When Ca2Pt3Ag [R-3m] is calculated with GGA-PBEsol, the elastic constant C33 is 205.6 GPa, the elastic constant C44 is 43.81 GPa, the Drude plasma energy (mean over directions) is 4.292 eV, the Drude plasma energy (in the basal plane) is 4.437 eV, the Drude plasma energy (along c) is 3.986 eV and the resistivity times mean free path, ρλ (mean over directions) is 14.52 10⁻¹⁶ Ω m².
Experiment gives unstrained WSe2 (phase not stated) a band gap of 1.2 eV (multilayer, approximate). We ran B1WC on WSe2 [R3m] (on the lattice of WS2) and found that its calculated band gap is 1.34 eV.
When ScZrTi2P2 [I4mm] is calculated with GGA-PBEsol (remark: without LO-TO splitting), the highest zone-center phonon frequency is 362 cm-1.
We ran TASK on AgBS2 [Cc] (at 4 GPa) and found that its calculated smallest direct gap is 1.538 eV.
We ran r2SCAN+D3(BJ)-ATM on NaAg3ZrSe4 [P-43m] and found that its calculated smallest direct gap is 2.016 eV.
We ran DD-r2SCANH+SOC on K2CaZnF6 [Fm-3m] and found that its calculated band gap is 11.53 eV.
We ran r2SCAN meta-GGA on LiLa2CuO2S2 [P-4m2] (+1.6% biaxial strain in the (100) plane) and found that its static dielectric constant is 20.6.
When Ta2WGeSi5 [C2] is calculated with HSE06 hybrid DFT (remark: doubtful: it includes the strain energy of another functional's geometry), the formation energy is -0.39 eV/atom.
We ran SevenNet-0 (machine-learned potential) on Cs4Sn3PbSb4 [P3m1] (-0.8% biaxial strain in the (10-10) plane) (remark: without LO-TO splitting) and found that its highest zone-center phonon frequency is 130 cm-1.
We ran HSE06 hybrid DFT on Y6Zn3AlGa2 [Immm] (+3.6% uniaxial strain along [001]) and found that its density of states within about 0.4 eV of the Fermi level is 0.486 states/eV per atom, its energy relative to the unstrained cell is 10.30 meV/atom and its uniaxial stress, positive in tension is 3.949 GPa.
We ran rev-vdW-DF2 on Sn2GeSi5 [Cmm2] and found that its volume is 24.0 Å³/atom.
We ran r2SCAN meta-GGA on Na3Li2InO4 [C2] and found that its density is 3.100 g/cm³, its mean distance to the nearest neighbour is 2.057 Å, its lattice constant a is 5.327 Å, its lattice constant b is 10.40 Å, its lattice constant c is 5.246 Å and its β of the conventional cell is 105.3 °.
We ran PBEsol0 on Sc2BiSbSe4Te2 [Cm] and found that its calculated band gap is 1.78 eV.
Experiment gives FePt (P4/mmm) at ambient pressure a volume of 13.80 Å³/atom (diffraction). When fct FePt (at 6 GPa) is calculated with DFT-LDA, the volume is 12.8 Å³/atom.
We ran r2SCAN+rVV10 on Ba2CoIr3Cu2 [Pm] (remark: doubtful: it includes the strain energy of another functional's geometry) and found that its energy of mixing from BaIr2Cu and BaCo2Cu in the R3m structure is -59.13 meV/atom.
We ran DD-RSH-CAM on RbPbIrH6 [P3m1] and found that its calculated band gap is 3.57 eV.
We ran WC on GaAlN2 [P4/mmm] (at 6 GPa) (remark: without LO-TO splitting) and found that its highest zone-center phonon frequency is 681 cm-1.
We ran GGA-PBEsol on Li3TaO4 [C2/m] (+2% biaxial strain in the (001) plane, other dimensions held) and found that its energy relative to the unstrained cell is 5.686 meV/atom and its mean in-plane stress, positive in tension is 4.681 GPa.
We ran HSE12 on Hf4Au4In3Ga [P-43m] and found that its volume is 21.6 Å³/atom.
When Bi2S2Se [C2/m] is calculated with PET-OMAD-S+D3(BJ) (machine-learned potential), the volume is 24.9 Å³/atom.
We ran DFT-LDA on Os2N [P6_3/mmc] and found that its density of states within about 0.2 eV of the Fermi level is 0.650 states/eV per atom.
We ran r2SCAN meta-GGA on RhPt2Pd [P4/mmm] (remark: without LO-TO splitting) and found that its highest zone-center phonon frequency is 213 cm-1.
When Mg2Ga3 [R-3m] is calculated with PET-OMat-S (machine-learned potential), the bulk modulus is 39 GPa.
When In2Ti2O7 [C2/m] (-1% biaxial strain in the (001) plane) is calculated with HSE06 hybrid DFT, the longest distance from O to its first shell of neighbours is 1.879 Å and the strain normal to the (001) plane is 1.103 %.